Calculated properties

## LaYLuF3Br6 [Cm]
r2SCAN+D3(BJ) results
heat of formation: -3.0 eV per atom

## Nb3CoAl3Ge2 [P-62m]
MACE-MPA-0 (machine-learned potential) results
heat of formation: -0.4 eV per atom

## PtSb2 [Fm-3m]
RPA@r2SCAN results
heat of formation: -0.2 eV per atom
observed: PtSb2 (Pa-3): formation enthalpy -159.6 kJ/mol (powder, high-temperature direct synthesis calorimetry)

## TiMnRhSi [F-43m]
PBEsol results
heat of formation: -0.8 eV per atom

## Ba2BiSbO5 [P21]
PBEsol results
heat of formation: -2.0 eV per atom

## Sr2MnZnO2Se2 [Cm]
HSE06 results
heat of formation: -2.0 eV per atom

## SnNb3C2Ge2 [Pmm2]
SOGGA results
heat of formation: 0.4 eV per atom

## ZnSiAs2 [Pna21]
LDA results
heat of formation: -0.2 eV per atom
observed: ZnSiAs2 (I-42d): formation enthalpy -92.9 kJ/mol

## ordered Zr0.5Ti0.5S2 [P-1]
PBEsol results
heat of formation: -1.4 eV per atom

## Al2SSe2 [I41md]
r2SCAN+D4 results
remark: doubtful: it includes the strain energy of another functional's geometry
heat of formation: -1.0 eV per atom

## W6PbGe2P3 [Cmm2]
optB88-vdW results
remark: doubtful: it includes the strain energy of another functional's geometry
heat of formation: 0.1 eV per atom

## InAlGa2P3As [Pm]
HSE06 results
remark: doubtful: it includes the strain energy of another functional's geometry
heat of formation: -0.5 eV per atom

## SrS3 [P-421m]
LDA results
heat of formation: -1.2 eV per atom

## CoAgNi4Ga2 [I4/mmm]
vdW-DF-cx results
remark: doubtful: it includes the strain energy of another functional's geometry
heat of formation: -0.1 eV per atom

## AuPd2Sn [P4/mmm]
r²SCAN results
heat of formation: -0.3 eV per atom

## full-Heusler HfPd2Sn
PBEsol results
heat of formation: -0.7 eV per atom